Calculated properties

1. RbNa2Cd2F7 (space group I4/mmm): r2SCAN meta-GGA VB1–VB2 splitting 0.00 eV
2. C6H5N3O (space group P21/c): r2SCAN+rVV10 mean Bader atomic volume of carbon 8.8 Å^3, mean Bader atomic volume of hydrogen 4.7 Å^3, mean Bader atomic volume of oxygen 17.2 Å^3, mean Bader atomic volume of nitrogen 14.9 Å^3
3. C16H14N2O (space group P21/m): r2SCAN+rVV10 number of electrons in occupied 2p states per N atom 3.3, band center ε_2p − E_VBM of occupied N states -4.92 eV
4. SrPt2Zn2 (space group I4/mmm): r2SCAN meta-GGA lightness in the CIE L*a*b* color space 84, CIELAB red-green coordinate a* 1, CIELAB yellow-blue coordinate b* 11, C* (CIELAB color) 12
5. Cs2NaEuF6 (space group Fm-3m): r2SCAN shifted to the HSE06 gap static refractive index n(0) 1.45, electronic dielectric constant 2.09, index of refraction n for 589 nm light 1.45, Abbe's number 120, absorption threshold for vertical transitions at α = 1 μm⁻¹ 5.27 eV, calculated blueshift of the absorption onset from the bandgap 0.07 eV
6. Sr4Pd3P (space group Pmm2): r2SCAN meta-GGA ΔEf -0.77 eV atom⁻¹
7. K2ScGaBr6 (space group R-3): r2SCAN+rVV10 shifted to the HSE06 gap absorption threshold for vertical transitions at α = 1 μm⁻¹ 3.40 eV, calculated blueshift of the absorption onset from the bandgap 0.00 eV, absorption threshold for vertical transitions at α = 10 μm⁻¹ 3.57 eV, 589 nm absorption coefficient due to k-conserving transitions 0.00 per μm, photovoltaic efficiency limit of a 0.5 μm film from direct optical transitions 1.7 %
8. Mn2RhIr9 (space group P4/mmm): r2SCAN with spin–orbit coupling m_orb(Mn) for M ∥ c 0.075 μ_B, Mn orbital moment for magnetization along the a axis 0.090 μ_B
9. Ti4NiZn (space group P4/mmm): r2SCAN meta-GGA bare conduction-electron plasma energy Ep 3.36 eV, lowest unscreened intraband plasma energy over electric-field directions 2.61 eV, position of the lowest plasmon resonance 16.10 eV, solar absorptance of an opaque sample 41 %, T_vis of a 10 nm film 18 %, hyperbolic window width 0.00 eV
10. C19H10BrCl3O (space group P-1): r2SCAN+rVV10 C–H nearest-neighbor distance 1.08 Å, C–O nearest-neighbor distance 1.22 Å, nearest-neighbour spacing d(C–C) 1.33 Å, C–Cl nearest-neighbor distance 1.72 Å, C–Br nearest-neighbor distance 1.90 Å
11. TiV3Te8 (space group R-3m): r2SCAN+rVV10 μ_Ti 0.15 μ_B, μ_V 1.58 μ_B
12. C2H5Cd2N5O8S2 (space group P-1): r2SCAN+rVV10 number of electrons in occupied 2p states per N atom 3.9, band center ε_2p − E_VBM of occupied N states -5.80 eV, number of electrons in occupied 1s states per H atom 0.5, band center ε_1s − E_VBM of occupied H states -8.56 eV, number of electrons in occupied 3p states per S atom 1.2, band center ε_3p − E_VBM of occupied S states -7.65 eV
13. Sc2AgSn (space group P4/mmm): r2SCAN meta-GGA Sc–Ag nearest-neighbor distance 3.05 Å, Sc–Sn nearest-neighbor distance 3.05 Å
14. Hf2Ru5ZnB2 (space group P4/mbm): r2SCAN meta-GGA number of electrons in occupied 2p states per B atom 2.5, centroid of the occupied B 2p PDOS (EF = 0) -4.04 eV
15. Rb2LiGeBr5 (space group Cmc21): r2SCAN+rVV10 Bader partial charge averaged over Rb sites 0.84 e, Bader partial charge averaged over Li sites 0.90 e, Bader partial charge averaged over Ge sites 1.01 e, Bader partial charge averaged over Br sites -0.72 e
16. Ba3SrAu (space group Cm): r2SCAN meta-GGA ΔEf -0.34 eV atom⁻¹
17. Tl2Cu3Br8 (space group C2/m): r2SCAN+rVV10 calculated fundamental gap including spin–orbit effects 0.00 eV
18. Tl2CdSnS4 (space group I-42m): r2SCAN+rVV10 mh* (ab plane) 0.44 mₑ, mh* along c 1.9 mₑ
19. AgInTeSe (space group I212121): r2SCAN with spin–orbit coupling r2SCAN Eg w/ SOC 0.37 eV
20. Ba2MgO3 (space group C2/c): r2SCAN meta-GGA elastic constant C46 -2.6 GPa
21. La2AgInSe5 (space group Pnma): r2SCAN+rVV10 electron mass parallel to the b-axis 0.28 mₑ, electron mass parallel to the a-axis 0.38 mₑ, c-axis electron effective mass 1.3 mₑ
22. Sm3NbO4S3 (space group Pna21): r2SCAN meta-GGA average volume per atom 16.7 Å³ per atom; vs experimental value: volume = 16.56 Å³/atom (diffraction)
23. KNaWF6 (space group P-31c): r2SCAN+U shifted to the HSE06 gap static refractive index n(0) 1.44, electronic dielectric constant 2.09, index of refraction n for 589 nm light 1.46, birefringence Δn at long wavelengths 0.017, birefringence Δn at 589 nm 0.015, absorption threshold for vertical transitions at α = 1 μm⁻¹ 6.12 eV
24. Zr2AgGa2 (space group P4/mbm): r2SCAN meta-GGA Vzz at the Zr nucleus -7.00 ×10²¹ V/m², EFG asymmetry (Zr) 0.18, magnitude of CQ(Zr) 29.8 MHz, highest Zr NQR frequency 8.88 MHz, Vzz at the Ag nucleus -1.92 ×10²¹ V/m², EFG asymmetry (Ag) 0.00